First-principles data

At the RPBE level, ordered GaP$_{0.5}$As$_{0.5}$ (space group #115) (in the In$_{2}$PAs lattice) shows a calculated band gap of 0.00 eV. As measured, unstrained GaP0.5As0.5 (alloy, F-43m) has a band gap of 2.0 eV (300 K).
According to PET-OMat-S (machine-learned potential), NiPtSi$_{2}$ (space group #31) (pressurized to 6 GPa) has a volume of 13.4 Å³ per atom.
At the HSE06@PBE level, sodium wolframate (Na$_{2}$WO$_{4}$) (space group #227) (biaxially strained by +0.8% in the (001) plane) shows a calculated smallest direct gap of 6.440 eV.
According to LDA, Zn4Ta2O9 (space group P-3c1) (-1.5% biaxial strain in the (0001) plane, other dimensions held) has a hole mass (harmonic mean over directions) of 1.445 m_e, an energy relative to the unstrained cell of 7.861 meV/atom and a mean in-plane stress, positive in tension of -7.679 GPa.
At the PBEsol level, Sn$_{3}$Ga (space group #225) (pressurized to 1.5 GPa) (remark: doubtful) shows a mean Fermi velocity of 11.17 10⁵ m/s.
At the PBEsol level, disodium carbonate (Na$_{2}$CO$_{3}$) (space group #12) shows a mean electron mass of 0.62 electron masses.
At the PBEsol level, RbH2PO3Te (space group Cm) shows a lowest optical phonon at the zone centre (negative if imaginary) of 68.57 cm⁻¹, a mean electronic relative permittivity of 3.290 and a long-wavelength refractive index (mean over directions) of 1.814.
According to EAM (force field), NiPdPtFe (space group #47) (-2% [001] uniaxial strain) has a volume of 12.8 Å³ per atom.
According to GW (G₀W₀@PBE), hawleyite (cadmium(II) sulfide) has a calculated band gap of 2.15 eV. In experiments on CdS (F-43m), the band gap is 2.42 eV (sphalerite, 298 K).
According to PBEsol, Ti$_{2}$ZrHfSe$_{8}$ (space group #25) (biaxially strained by +2% in the (001) plane) has an energy relative to the unstrained cell of 10.68 meV/atom and a mean in-plane stress, positive in tension of 3.565 GPa.
At the PBE level, AuLi$_{2}$P (space group #63) shows a lowest optical phonon at the zone centre (negative if imaginary) of -59.24 cm⁻¹.
At the PBE level, PbSnTeSe (space group #8) shows a mean distance from the Pb site to its 3 nearest neighbours of 3.115 Å.